- hafnium germanate (P-4m2, No. 115), constrained to the HfTiO4 lattice: GW (G0W0 from PBE) calculated band gap 1.78 eV
- PbSi5Sn2 (Cm, No. 8), constrained to the Sn2GeSi5 lattice: DFT-LDA calculated band gap 0.00 eV
- Bi2ITe (R-3m, No. 166), -3.6% biaxial strain parallel to (0001), zero out-of-plane strain: HSE06+D3(BJ) (remark: doubtful: the step to a band edge, which was taken from another method's bands, may not hold here) calculated band gap 0.32 eV
- CoFeO6Pb2 (Fm-3m, No. 225), at 12 GPa: rSCAN calculated band gap 0.00 eV
- AgHg2InY4 (R-3m, No. 166), +1.12% [0001]/[11-20] shear strain: r2SCAN meta-GGA calculated band gap 0.00 eV
- CdO2Sn (P4mm, No. 99), at 1.5 GPa: HSE06@PBE (remark: doubtful: the step to a band edge, which was taken from another method's bands, may not hold here) calculated band gap 0.94 eV
- GaLiSSe (I2_12_12_1, No. 24): HSE06 hybrid DFT calculated band gap 3.44 eV
- NbO6Rb2Ta (P4/mmm, No. 123), +1.8% [110]/[001] shear strain: HSE06@PBE calculated band gap 3.32 eV
- GeN4Si2 (P1, No. 1), uniaxially strained by +1% along [010], zero transverse strain: DFT (PBE) calculated band gap 3.65 eV
- alpha-germanium selenide (Pnma, No. 62), (100) in-plane biaxial strain of +2%: HSE06@PBE calculated band gap 1.47 eV [measured: unstrained GeSe (orthorhombic distorted rocksalt, Pnma): band gap 1.1 eV]
- N2TiW (P-6m2, No. 187), (0001) in-plane biaxial strain of +1%: rev-vdW-DF2 calculated band gap 0.00 eV
- MoTe2, sheet, +0.5% biaxial strain in its plane: DFT-LDA calculated band gap 1.19 eV
- germanium monosulfide, two-dimensional structure, uniaxial Δa/a0 = -0.75%, with a the shortest lattice vector: HSE06@PBE calculated band gap 2.52 eV
- TiMoTe4 (P-6m2), +1.5% shear strain between [11-20] and [0001]: DFT-LDA calculated band gap 0.00 eV
- vanadium dioxide(R), at 2.5 GPa: DFT (PBEsol) calculated band gap 0.00 eV [measured: VO2 (phase not stated) at ambient pressure: band gap 0.6 eV (approximate value)]
- AlInO4Zn (Imma, No. 74), uniaxial [010] strain of -4.5%: PBEsol+D3(BJ) calculated band gap 2.30 eV
- Ge8SSe3Te4 (Pm, No. 6): HSE06@PBE calculated band gap 0.69 eV
- AsIn3PSb (Cm, No. 8), uniaxial [100] strain of -1.5%: PBE+D3(BJ) calculated band gap 0.00 eV
- BrClV (Cm, No. 8), at 2 GPa: r²SCAN+D3(BJ) calculated band gap 2.23 eV
- SiO2 (Pna21): AM05 calculated band gap 6.08 eV [measured: SiO2 (P3221): optical gap 8.5 eV (the onset of absorption, not the exciton's peak, at 80 K, by optical absorption, on a single crystal)]
- Hf3SSe5 (R3, No. 146), +1% biaxial strain parallel to (0001), zero out-of-plane strain: r²SCAN+D3(BJ) calculated band gap 0.97 eV
- Ge3Se4Sn (Pm, No. 6), uniaxial [100] strain of -1%: DFT-LDA calculated band gap 0.35 eV
- tetragonal SrHfO3 (I4/mcm), -2.25% biaxial strain in the (001) plane, other dimensions held: HSEsol calculated band gap 5.72 eV [measured: unstrained SrHfO3 (cubic perovskite, Pm-3m): band gap 6.1 eV]
- AlCoIrTi (Pmmm, No. 47): LAK calculated band gap 0.00 eV